DFT results

* InGa3Al4N8 (P1): SevenNet-l3i5+D3(BJ) (machine-learned potential) volume 11.4 Å³/atom
* AgInTe2 (R3m): DFT (PBE) volume 35.2 Å³/atom; vs experiment: AgInTe2 (I-42d): volume 33.02 Å³/atom (diffraction)
* Mg3As2P4 (P-43m): DFT (PBE) volume 22.9 Å³/atom
* InBP2 (P3m1): DFT (PBE) volume 18.4 Å³/atom
* Nb2Mo3 (C2/m): rev-vdW-DF2 volume 16.6 Å³/atom
* NaAgCl2 (P4/mmm): PET-OMAD-S (machine-learned potential) volume 20.8 Å³/atom
* YLuCl6 (C2): PET-MAD-S 1.6+D3(BJ) (machine-learned potential) volume 29.5 Å³/atom
* Ni2Cu5 (C2/m): EAM (force field) volume 11.7 Å³/atom
* Al2TeSe (R3m): PBE+D3(BJ) volume 27.4 Å³/atom
* Al5P3Sb2 (I-4m2): PET-OMat-S+D3(BJ) (machine-learned potential) volume 23.5 Å³/atom
* ZrTa3C4 (Pm-3m): DFT (PBEsol) volume 11.3 Å³/atom
* Y2O3 (R-3c): DFT (PBEsol) volume 14.3 Å³/atom; vs experiment: Y2O3 (Ia-3): volume 14.81 Å³/atom (diffraction)